Simulation summary

CsAl2F7 in P4/mmm, No. 123 by r²SCAN -> volume 13.8 Å³/atom
9R Li in R-3m, No. 166 by r²SCAN -> volume 21.0 Å³/atom [experiment: volume = 21.06 Å³/atom (20 K, diffraction)]